Compound, Symmetry, experiment, Functional, Result
K4BeSb2, R-3m, -, r2SCAN+rVV10, average volume per atom 39.7 Å^3/atom
CoYSi2, #63, -, PBEsol with the coupling to phonons, linear specific heat coefficient 6.44 mJ/(mol K²)
NaSr3Bi4I2, I4/mmm, -, rev-vdW-DF2, ρ 6.78 g/cm^3; energy above the convex hull of competing phases 58 meV atom⁻¹; DOS at EF 0.26 per eV per atom
MgPbAgF7, #62, -, DFT (r2SCAN), average volume per atom 15.6 Å^3/atom
matlockite (lead chloride fluoride), -, "band gap = 5.2 eV (single crystal, reflection spectroscopy)", DD-RSH-CAM with spin-orbit coupling, calculated band gap Eg 5.14 eV
Bi2TeI, #166, -, optB86b-vdW, ρ 7.46 g/cm^3; DOS at EF 0.016 per eV per atom
ReTi3B6, #38, -, DFT (r2SCAN), formation energy -0.95 eV/atom
GaAg2, #187, -, DFT (r2SCAN), net magnetization 0.00 μB per atom